Task: estimate the HSE06 result for EuNiZnAl2 in I4mm.
Answer: bulk modulus 66 GPa

Task: estimate the mBJ result for orthorhombic BSeF in No. 38.
Answer: computed band gap 3.73 eV

Task: estimate the LDA result for cubic MgY3O in No. 221.
Answer: bulk modulus 80 GPa

Q: What does r2SCAN+D3(BJ) give for Cd2Ag3 in Immm (-4.5% uniaxial strain along [001])?
A: The density of states within about 0.2 eV of the Fermi level is 0.268 states/eV per atom.

Q: What does M06-2X give for orthorhombic BaTe3 (barium tritelluride) in No. 63?
A: The computed band gap is 2.46 eV.

Task: estimate the r2SCAN+SOC result for tetragonal La5YAu4Cd2 in No. 107 (using the La5YAu4Zn2 cell parameters).
Answer: density of states within about 0.4 eV of the Fermi level 0.812 states/eV per atom

Task: estimate the HSE06+D3 result for monoclinic HfZr2Se5S in No. 8.
Answer: volume 25.4 Å³/atom

Experiment gives unstrained CdS (P63mc) a volume of 25.12 Å³/atom (diffraction).
Q: What does PBEsol give for wurtzite cadmium(II) sulfide (+2% [0001] uniaxial strain)?
A: The volume is 24.9 Å³/atom.